compound, symmetry, case, observed, theory, remark, result
HfO₆SnSr₂, P4/m, -, -, SevenNet-l3i5 (machine-learned potential), -, G_Hill 89.67 GPa; E_Hill 224.7 GPa; second-order elastic constant C11 245.1 GPa; second-order elastic constant C12 94.27 GPa; second-order elastic constant C13 95.05 GPa; second-order elastic constant C33 312.0 GPa
Hf₃O₈Ti, I-42m, +2.4% uniaxial deformation along [110], -, r²SCAN, -, mean transverse normal strain -1.156 %
wurtzite InN, P6₃mc, -, -, GFN1-xTB (tight binding), -, lowest ω_opt(Γ) (< 0 if imaginary) 67.86 cm⁻¹
OSnYb₃, Pm-3m, -, -, PBE, -, formation energy from the elements -1.54 eV per atom
Mo3ReS4Te4, Pm, -, -, rev-vdW-DF2, -, V/N 21.2 Å³ per atom
Ni, I4/mmm, pressurized to 8 GPa, -, LDA, doubtful, DOS within ~0.2 eV of E_F 1.397 states/eV per atom; spin polarisation of the electronic states near the Fermi level -57.57 %
Bi₄GeSnTe₈, C2/m, -, -, rev-vdW-DF2, -, a-axis lattice constant 27.85 Å; unit-cell parameter b 4.403 Å; cell length c 7.641 Å; D_calc 7.291 g cm⁻³; average nearest-neighbor distance ⟨d_NN⟩ 3.070 Å; conventional unit cell angle β 95.34 degrees
Mo₂S₃Se, P3m1, +1.5% uniaxial deformation along [1-100], -, PBE+D3(BJ), -, mean transverse normal strain -0.267 %
TiO2-II, Pbcn, -2% biaxial strain in the (100) plane, "TiO2 (Pbcn): a = 4.531, b = 5.501, c = 4.906 Å (powder, on the paper's own axes); unstrained TiO2 (α-PbO2 type, Pbcn): density = 4350 kg/m³ (theoretical density from unit cell)", LDA, -, a-axis lattice constant 4.607 Å; unit-cell parameter b 5.337 Å; cell length c 4.756 Å; D_calc 4.536 g cm⁻³; average nearest-neighbor distance ⟨d_NN⟩ 1.855 Å; smallest first-neighbour distance of oxygen 1.855 Å
MoS₈TaW₂, Pmm2, -, -, GFN1-xTB (tight binding), -, DOS within ~0.4 eV of E_F 0.375 states/eV per atom; G_Hill 30.88 GPa; E_Hill 79.32 GPa; ν_VRH 0.284
NbO₈TiV₂, C2/m, -, -, HSE06, -, maximum local spin moment 1.461 μ_B
AgAl₃Ni, P3m1, "under biaxial strain of +3.6% in the (0001) plane, other dimensions fixed", -, r2SCAN+rVV10, -, calculated E_g 0.00 eV
C15 Al₂Y, -, -, "Debye temperature = 473 K (MgCu2 type, calorimetric, specific heat)", PBE, -, ν_VRH 0.201; longitudinal acoustic velocity (polycrystalline average) 6.408 km s⁻¹; v_t (polycrystal) 3.921 km s⁻¹; θ_D from the mean sound velocity 472.1 K
MgN₂Si, R3m, -, "MgN2Si (wurtzite-derived orthorhombic, Pna21): highest zone-centre phonon = 1026 cm⁻¹ (powder, Raman)", PET-OMAD-S+D3(BJ) (machine-learned potential), without LO-TO splitting, highest Γ-point phonon frequency 1044 cm⁻¹
NbO₁₀Ta₃, Pm, +0.5% uniaxial deformation along [001], -, PBE, -, strain energy E_s 0.204 meV per atom; σ_uniaxial (tensile > 0) 1.149 GPa
AlGaS₃, R-3, -, -, PBEsol, -, V/N 17.5 Å³ per atom